Simulation summary

PBEsol run on Cs₂AuSbCl₆ in P4/mmm, at a pressure of 3 GPa finished: volume = 28 Å³ per atom
MACE-MPA-0 (machine-learned potential) run on TiHf₂NbO₈ in Cmm2 finished: volume = 12 Å³ per atom
r2SCAN run on ordered Sn₀.₂₅Ge₀.₇₅ in P6̄m2, biaxially strained by +1% in the (0001) plane finished: volume = 26 Å³ per atom
optB88-vdW run on WC-type molybdenum monophosphide, +0.8% uniaxial strain parallel to [0001] finished: volume = 15 Å³ per atom [experimental value: unstrained MoP (P-6m2): volume 14.35 Å³/atom (diffraction)]
SevenNet-l3i5 (machine-learned potential) run on Ba₂TiSnO₆ in P4/mmm, biaxially strained by -1% in the (001) plane finished: volume = 14 Å³ per atom
r2SCAN run on InGeSbTe₄ in I4̄m2 finished: volume = 31 Å³ per atom
PBE+U run on LaCr7O12 in C2/m finished: volume = 11 Å³ per atom
SevenNet-l3i5 (machine-learned potential) run on ordered In₁.₅Ga₀.₅O₃ in R32, R32-ordered, unlike-pair fraction 38% finished: volume = 12 Å³ per atom
optB88-vdW run on IrGe in Pnma, +1% biaxial strain in the (001) plane finished: volume = 16 Å³ per atom [experimental value: unstrained IrGe (Pnma): volume 15.37 Å³/atom (diffraction)]
EAM (force field) run on L10 FePd in P4/mmm, at 10 GPa finished: volume = 13 Å³ per atom
LDA run on WMo₆CrN₈ in Pm, biaxially strained by +2% in the (001) plane finished: volume = 10 Å³ per atom
PET-OMAD-S (machine-learned potential) run on Sr₃Ru₂O₅Br₂ in I4/mmm, biaxially strained by +1.5% in the (001) plane finished: volume = 17 Å³ per atom
PET-OMAD-S (machine-learned potential) run on Rb₃Ag₃Bi₂ in P6̄m2 finished: volume = 34 Å³ per atom
PET-MAD-S 1.6+D3(BJ) (machine-learned potential) run on In₅AlP₆ in Pm, biaxially strained by -2% in the (001) plane finished: volume = 24 Å³ per atom
SevenNet-0 (machine-learned potential) run on Si₄GeC₂Sn in Pm finished: volume = 16 Å³ per atom
vdW-DF2 run on NaBiRu₂O₆ in P4/mmm finished: volume = 13 Å³ per atom